Computed values

the indium aluminum nitride InAlN2 in P3m1, no. 156 was studied in r2SCAN, where its cell volume per atom equals 13 Å^3/atom.
Within PBEsol, the Ta-Ag-Cu compound TaAg2Cu3 in P4mm, no. 99 (remark: without LO-TO splitting) is found to have an ω_max(Γ) of 227 cm⁻¹.
Within PBEsol, BrCa4ClH6 in C2/m, no. 12 is found to have a static ε_r of 14.
Within vdW-DF-C09, the Ca-La-Au-Cu compound CaLaAuCu in F-43m, no. 216 is found to have a cell volume per atom of 23 Å^3/atom.
Within DD-RSH-CAM, As2BaGa2O7 in R32, no. 155 is found to have a computed VBM–CBM gap of 7.2 eV.
Within HISS, kotulskite (palladium monotelluride) in P6_3/mmc, no. 194 is found to have an electronic DOS in a window of about ±0.2 eV centered on the Fermi energy of 0.414 states/eV per atom and an average electron speed at the Fermi level of 7.168 10⁵ m/s.
Within r2SCAN, WZ aluminum arsenide (remark: without LO-TO splitting) is found to have an ω_max(Γ) of 365 cm⁻¹. As measured, AlAs (zinc blende, F-43m) has a highest zone-centre phonon of 363 cm⁻¹ (Raman).
Within r2SCAN, CdPb4S3Se2 in I4mm, no. 107 is found to have a cell volume per atom of 27 Å^3/atom.
2H-tungsten diselenide in P6_3/mmc, no. 194 was studied in r2SCAN+D3(BJ), where its cell volume per atom equals 21 Å^3/atom. Measurements on it find a volume of 20.15 Å³/atom (diffraction).
Ba2OPo in P4/nmm, no. 129 was studied in PET-MAD-S 1.6 (machine-learned potential), where its elastic constant C44 equals 20.84 GPa, its Hill-averaged Poisson ratio equals 0.247, its longitudinal sound velocity v_l (polycrystalline) equals 3.353 km/s, its isotropic aggregate V_S equals 1.942 km/s and its Θ_D (elastic) equals 200.6 K.
Within AM05, Cd2OSTe4Zn4 in C2, no. 5 (remark: doubtful: it includes the strain energy of another functional's geometry) is found to have a mixing enthalpy with respect to Imm2 CdZn2STe2 and Imm2 CdZn2OTe2 of -1.424 meV atom⁻¹.
the lutetium scandium indium nitride Lu2Sc3In2N7 in R3m, no. 160 was studied in PBEsol (remark: doubtful), where its average high-frequency dielectric constant equals 10.20 and its n_∞ (orientational average) equals 3.193.
Within PBEsol, the gold copper bromide AuCuBr6 in R-3, no. 148 is found to have a formation energy per atom of -0.2 eV per atom.
the Ru-Ga compound RuGa2 in Fddd, no. 70 was studied in r2SCAN, where its cell parameter a equals 4.728 Å, its unit-cell edge length b equals 8.189 Å, its c lattice constant equals 8.684 Å, its theoretical density equals 9.503 g cm⁻³, its average distance from each atom to its closest neighbor equals 2.558 Å and its shortest bond length from Ru to its first coordination sphere equals 2.558 Å. Experimentally, it has a = 8.19, c = 8.712 Å (orthorhombic TiSi2 type, ceramic, powder XRD, on the paper's own axes).
Within HSE03, CdGaSSb in R3m, no. 160 (-0.8% biaxial strain in the (11-20) plane) is found to have a computed min. direct gap of 0.713 eV.
Within DD-r2SCANH, Hg4Pb2S3Se3 in P1, no. 1 (+1% biaxial strain in the (001) plane) is found to have a computed VBM–CBM gap of 2.0 eV.
Within HSE06+D3(BJ), Au2BrI in P4_2cm, no. 101 (remark: doubtful: it relaxed to a cell whose proportions differ from the given one's by over 8%) is found to have a computed VBM–CBM gap of 2.4 eV.
the scandium indium nitride Sc4InN5 in Immm, no. 71 was studied in PBEsol, where its cell volume per atom equals 11 Å^3/atom.
the lead cadmium sulfide Pb2CdS3 in Immm, no. 71 (+1.5% biaxial strain in the (001) plane) was studied in r2SCAN, where its cell volume per atom equals 25 Å^3/atom.
Cl5K2STa in I4mm, no. 107 was studied in DD-RSH-CAM, where its computed min. direct gap equals 4.832 eV.
SrTaIr in P4/nmm was studied in r2SCAN, where its formation energy per atom equals -0.4 eV per atom.
the strontium magnesium antimonide SrMgSb in I4/mmm, no. 139 (on the lattice of CaMgSb) was studied in HSE06, where its computed VBM–CBM gap equals 0.0 eV.
the Zr-Ru-Cu-Zn compound ZrRuCuZn in Pmmm, no. 47 was studied in SevenNet-l3i5 (machine-learned potential) (remark: doubtful: it relaxed to a cell whose proportions differ from the given one's by over 8%), where its frequency of the lowest Γ-point optical mode (negative values denote imaginary frequencies) equals 81.89 cm⁻¹.
the Ti-Pd-Al compound TiPdAl in P6_3/mmc, no. 194 was studied in EAM (force field), where its frequency of the lowest Γ-point optical mode (negative values denote imaginary frequencies) equals -31.52 cm⁻¹.